First-principles data

kagome-staircase nickel orthovanadate, zinc dopant on a vanadium site (Zn(V)), 1 in 4 | PBEsol | ΔE_sub 5.18 eV
ScTiO(110) (No. 129), 8.9 Å film | r²SCAN | surface energy γ 1.50 J m-2
IrCoCuAl, (110)-oriented slab, about 8 Å thick, with Ga for the outermost Al | PBEsol | vacuum work function 4.92 eV
barium indate (No. 25), neutral indium monovacancy (VIn) (4-fold site), 36-atom cell | HSE12s (remark: doubtful: the moment doesn't fit the electron count, so bands are partly filled on this k-mesh) | calculated largest spacing between adjacent energy levels near the Fermi level 1.308 eV | calculated E_gap (HOMO-LUMO) 0.000 eV | cell spin magnetic moment 2 μB | largest single-site spin moment (m_max) 0.858 μB; vs experiment: Ba2In2O5 (Ima2): optical gap = 2.94 eV (at an unstated temperature, by diffuse reflectance spectroscopy, on a polycrystal)
Tl2TeCl4Br2 (No. 87) | r²SCAN | CBM effective mass 0.78 m₀
Ti4VMo (No. 38) | LDA | density of states within about 0.4 eV of the Fermi energy 1.614 states/eV per atom
neptunyl(VI) fluoride (No. 166), atomically thin sheet, 2 layers | HSE06 | electron affinity χ 6.05 eV
Ba2SrIn2As4 (No. 12) | PBEsol | VRH shear modulus G 20.53 GPa | polycrystalline Young's modulus (Hill) 52.70 GPa | Poisson's ratio ν_H in the Hill approximation 0.284 | speed of sound (longitudinal, polycrystalline) 3.469 km s⁻¹ | v_t (polycrystal) 1.907 km s⁻¹ | Debye temperature from elastic constants 205.7 K
Ta2WMoN4 (P3m1) | r²SCAN | lattice constant a 2.884 Å | c-axis lattice parameter 11.62 Å
SnSi5C6 (No. 115), antimony dopant on a tin site (SbSn), 1 in 4 | GFN1-xTB (tight binding) | calculated largest spacing between adjacent energy levels near the Fermi level 1.780 eV | calculated E_gap (HOMO-LUMO) 0.000 eV
MnMo5Ru2C4N4 (No. 164), far pair | r²SCAN | minimum distance between the two manganese atoms 5.513 Å
Sc2Rh6B (Fm-3m), neutral Rh vacancy, 36-atom cell | PBEsol | density of states within about 0.4 eV of the Fermi energy 0.759 states/eV per atom